Simulation summary

At the rSCAN level, Sr at the Ca position in scheelite-type CaMoO4 (1 in 4) shows a computed largest gap near E_F of 3.911 eV and a computed highest occupied to lowest unoccupied eigenvalue gap of 3.911 eV. As measured, undoped CaMoO4 (I41/a) has a band gap of 4.76 eV (single crystal, optical absorption edge).

At the DFT-PBEsol level, Fe2Al (space group P-3m1) shows a total magnetic moment per atom of 1.38 μB per atom.

At the BEEF-vdW level, a neutral O interstitial in RuCo2Ni (space group P4/mmm) (32-atom cell, from the pure elements) (remark: doubtful: it includes the strain energy of another functional's geometry) shows a formation enthalpy of 0.41 eV.

At the DFT (r2SCAN) level, the (100) surface plane of BaPdP (space group I41md) (8.7 Å film) shows a γ_surf of 0.82 J m⁻².

At the DFT-PBEsol level, FrAu3Se2 (space group C2/m) shows an atomic volume of 30.3 Å^3/atom.

According to HISS, Bi at the Sn position in SrMg6Sn2 (space group P4/mmm) (1 in 8) (remark: doubtful) has a DOS near E_F (about ±0.4 eV) of 0.297 states/eV per atom.

According to hybrid DFT (HSE06), the (100) surface plane of Ba2ThAg2Se5 (space group C2/m) (19.0 Å film) has a computed direct gap E_g,dir of 1.722 eV.

According to hybrid DFT (HSE06), the (10-10) surface plane of SrPb2Te3 (space group P-3m1) (11.9 Å film) has a valence band maximum below the vacuum level of 5.16 eV.

At the DFT-PBEsol level, the (10-10) surface plane of NbNi2 (space group P63/mmc) (8.2 Å film) shows an E_vac − E_F of 4.39 eV.

According to WC, a neutral Pd antisite on the Ag site (next to 3 Ag, 8 Au and 1 Pd) in PdAu7Ag4 (space group P-1) (24-atom cell) has a DOS near E_F (about ±0.4 eV) of 0.297 states/eV per atom.

According to DFT (r2SCAN), a neutral vacant F site (site 1 of 6) in CsSnGaF6 (space group P1) (27-atom cell) (remark: doubtful: differences from other cells or methods may come from unequal k-meshes, smearings or other settings) has a maximum site-projected spin moment of 0.239 Bohr magnetons.

At the DFT (LDA) level, CdAl4As4Se (space group R3m) shows an electron effective mass of 0.10 m0.

According to DFT-PBEsol, the (100) surface plane of ScGeTaO6 (space group P42nm) (9.3 Å film) has an EA of 5.17 eV.

According to BEEF-vdW, the (110) surface of NbCo2Ga (space group Fm-3m) (4.2 Å film) (remark: doubtful: it includes the strain energy of another functional's geometry) has a γ_surf of 2.00 J m⁻².

At the DFT-PBEsol level, a neutral Hf vacancy in HfNbCSn (space group P-3m1) (32-atom cell) shows a DOS near E_F (about ±0.4 eV) of 0.374 states/eV per atom.

According to DFT (r2SCAN), Mo at the Ti position in C11b Ti2Pd (1 in 18) has a cell length a of 3.093 Å, a lattice parameter c of 9.983 Å, an avg. dopant–NN distance (14 neighbors) of 2.937 Å and a relative change in volume per atom of -0.049 %.

According to DFT-PBEsol, HfMoSi4 (space group P4/mmm) has an atomic volume of 14.5 Å^3/atom.

According to v2-sregTM, the (110) surface plane of Ir2PdGa3 (space group P4/mmm) (6.2 Å film) has a DOS near E_F (about ±0.2 eV) of 0.560 states/eV per atom.

At the DFT (r2SCAN) level, the (010) surface of CaMg5Pt6 (space group Cmmm) (12.7 Å film) shows an average nearest-neighbor distance ⟨d_NN⟩ of 2.713 Å, a film thickness (nucleus to nucleus) of 11.18 Å and a minimum distance between any two atoms of 2.650 Å.

At the r²SCAN+SOC level, Sr5SSe4 (space group I4/mmm) shows a hole conductivity effective mass (directional harmonic mean) of 0.478 m0.

According to DFT (r2SCAN), the (110) surface plane of Ru2AuAl3 (space group P4/mmm) (8.7 Å film) has a DOS near E_F (about ±0.2 eV) of 0.363 states/eV per atom.

According to BEEF-vdW, the (100) surface of MgLu2Ge2 (space group P4/mbm) (7.1 Å film) (remark: doubtful) has a DOS near E_F (about ±0.2 eV) of 0.396 states/eV per atom.

At the PET-MAD-S 1.6 (machine-learned potential) level, BaAg2 (space group P6/mmm) shows an atomic volume of 29.4 Å^3/atom. Experimentally, BaAg2 (Imma) has a volume of 27.99 Å³/atom (293 K, diffraction).

At the DFT-PBEsol level, Zn at the Al position in Cu7Al (space group Fm-3m) (1 in 4) shows a DOS near E_F (about ±0.4 eV) of 0.290 states/eV per atom.